Calculated properties

We ran GGA-PBE on orthorhombic Fe1 H2 Ti1 [Cmmm] ((001) biaxial strain, ε = -0.8%) and found that its atomic volume is 7.4 Å3/atom. Experimentally, unstrained Fe1 H2 Ti1 (P2/m) has a volume of 7.78 Å³/atom (diffraction).
We ran PW91 on VTiCN [P4/mmm] (+2% uniaxial strain along [001]) and found that its near-Fermi-level density of states (DOS, window half-width ≈ 0.2 eV) is 0.551 states/eV per atom and its average Fermi velocity is 4.753 10⁵ m/s.